Within HISS, the calcium scandium zirconium oxide CaSc2ZrO6 (R3, No. 146) is found to have a theoretical electronic band gap of 7.04 eV.
Within SCAN+rVV10, the magnesium vanadium oxide MgVO3 (Cmcm, No. 63) (uniaxial [001] strain of -1%) is found to have a theoretical electronic band gap of 1.91 eV.
Within HSE, ZrMo2CN2 (Imm2, No. 44) is found to have a theoretical electronic band gap of 0.00 eV.
Within GGA-PBEsol, the cobalt aluminum silicide CoAlSi (P2_1/m, No. 11) is found to have a theoretical electronic band gap of 0.00 eV.
Within LAK, CdZn3Se2STe (Cm, No. 8) is found to have a theoretical electronic band gap of 1.67 eV.
Al2Se2Te (I41md) (-1.5% uniaxial strain along [100]) was studied in PBE0, where its theoretical electronic band gap equals 3.98 eV.
Within r²SCAN, the magnesium tin telluride MgSnTe2 (R-3m, No. 166) (at 1 GPa) is found to have a theoretical electronic band gap of 0.00 eV.
CdMn4Se4Te (Cm, No. 8) was studied in HSE (remark: not the ground state), where its theoretical electronic band gap equals 1.37 eV.
Within vdW-DF-cx, Ba2LaRuO6 (P-1) (at 16 GPa) (remark: not the ground state) is found to have a theoretical electronic band gap of 0.00 eV.
Within HSE06+D3(BJ), cinnabar (HgS) is found to have a theoretical electronic band gap of 2.09 eV. When it is measured, the band gap is 2.0 eV (red form).
WPt2S2Se4 (P3m1, No. 156) was studied in LDA (remark: doubtful: it relaxed to a cell whose proportions differ from the given one's by over 8%), where its theoretical electronic band gap equals 0.00 eV.
Within HSE, CsSbTe2 (R3m) is found to have a theoretical electronic band gap of 1.12 eV.
LuNi2B2C (I4/mmm) (+1% uniaxial strain along [001]) was studied in HSE, where its theoretical electronic band gap equals 0.00 eV. As measured, unstrained LuNi2B2C (I4/mmm) has a band gap of 0 eV (a metal, no gap).
Within HSE12s, the zinc oxide ZnO (F-43m, No. 216) is found to have a theoretical electronic band gap of 2.81 eV. As measured, ZnO (F-43m) has a band gap of 3.27 eV (zinc blende).
the magnesium cadmium telluride MgCd2Te3 (P-3m1, No. 164) was studied in LAK, where its theoretical electronic band gap equals 0.00 eV.
Within HSE12s, BaNi3Zn2 (P6/mmm) is found to have a theoretical electronic band gap of 0.00 eV.
Within TM, SrZrP2O8 (C2/m, No. 12) is found to have a theoretical electronic band gap of 4.20 eV.
Li4AgCl5 (R3m) was studied in HSE, where its theoretical electronic band gap equals 4.21 eV.
Within HSE, AlBN2 (R3m, No. 160) is found to have a theoretical electronic band gap of 4.20 eV.
the Nb-Mo compound NbMo3 (P4/mmm, No. 123) was studied in rSCAN, where its theoretical electronic band gap equals 0.00 eV.
Ga2AlAsSb2 (P3m1, No. 156) was studied in r²SCAN+SOC, where its theoretical electronic band gap equals 0.00 eV.
MgCO3 (P321, No. 150) (uniaxial strain ∥ [0001]: +2%, transverse dimensions constant) was studied in MS0, where its theoretical electronic band gap equals 5.61 eV.
the cesium sodium manganese telluride CsNaMnTe2 (I-4m2, No. 119) was studied in r²SCAN, where its theoretical electronic band gap equals 1.62 eV.
Within HSE, InAl4As2Sb3 (Cm, No. 8) (uniaxial strain ∥ [010]: +2%, transverse dimensions constant) is found to have a theoretical electronic band gap of 1.49 eV.
D1a MoNi4 ((001) plane strained biaxially by -1.5%) was studied in r²SCAN, where its theoretical electronic band gap equals 0.00 eV. Experiment gives unstrained MoNi4 (I4/m) a band gap of 0 eV (metallic, no gap).
B4P3Sb (Amm2, No. 38) was studied in HSE, where its theoretical electronic band gap equals 1.05 eV.
the yttrium bismuth vanadium oxide YBiV2O8 (I-4m2, No. 119) was studied in DD-r²SCANH+SOC, where its theoretical electronic band gap equals 4.64 eV. As measured, Bi0.5Y0.5VO4 (alloy, I41/amd) has a band gap of 2.7 eV (diffuse reflectance onset).
Within r²SCAN+D3(BJ)-ATM, MgGa2As2O7 (R32, No. 155) is found to have a theoretical electronic band gap of 4.33 eV.
LiNi2P2 (I4/mmm) (+1.5% biaxial strain in the (001) plane) was studied in PBEsol+DMFT, where its theoretical electronic band gap equals 0.00 eV.
Within CAM-B3LYP+SOC, the magnesium zinc mercury oxide MgZnHgO3 (P2/m, No. 10) is found to have a theoretical electronic band gap of 4.99 eV.
In3BN3P (P3m1, No. 156) ((11-20) plane strained biaxially by +2%) was studied in HISS, where its theoretical electronic band gap equals 0.39 eV.
Within N12-SX, cubic Na3Sb (Fm-3m, No. 225) is found to have a theoretical electronic band gap of 0.91 eV. In experiments on Na3Sb (α, P63/mmc), the band gap is 1.1 eV.